First-principles data

Formula	Symmetry	Method	Remark	Result	experiment
K2Mo3O10	C2/c, no. 15	DFT (r2SCAN)	-	volume 16 Å³ per atom	volume = 16.02 Å³/atom (diffraction)
anatase TiO2	I41/amd, no. 141	SCAN	-	volume 11 Å³ per atom	volume = 11.36 Å³/atom (diffraction)
ZnTe	-	rVV10	-	calculated least direct gap 0.79 eV	band gap = 2.26 eV
rock-salt LiI	-	r2SCANh	of the electrons alone, at long wavelengths	refractive index 1.93; birefringence 0.000	refractive index = 1.96 (at 470 nm, Eu-activated)
carobbiite (KF)	-	PBE+D3	-	energy of formation -2.8 eV per atom	formation enthalpy = -567 kJ/mol (298.15 K, National Bureau of Standards evaluated thermochemical data)
Rb2Cu2TiS4	P42/mcm	MS2	-	calculated least direct gap 2.01 eV	-
BaAl4Se7	Pc, no. 7	revPBE	-	energy of formation -1.1 eV per atom	-
Li2ZnGe	F-43m, no. 216	optB88-vdW	-	energy of formation -0.4 eV per atom	-
tetragonal TlInSe2	I4/mcm	vdW-DF3-opt2	-	volume 28 Å³ per atom	volume = 27.90 Å³/atom (diffraction)
SbSBr	Pnma, no. 62	rev-vdW-DF2	-	calculated least direct gap 1.76 eV	band gap = 2.22 eV
xenotime-type LuPO4	-	vdW-DF2	-	lattice constant a 6.927 Å; lattice constant c 6.107 Å	a = 6.785, c = 5.947 Å (xenotime, single crystal, single-crystal X-ray diffraction)
Cs2HgSn3S8	P212121, no. 19	BEEF-vdW	-	volume 35 Å³ per atom	volume = 30.25 Å³/atom (293 K, diffraction)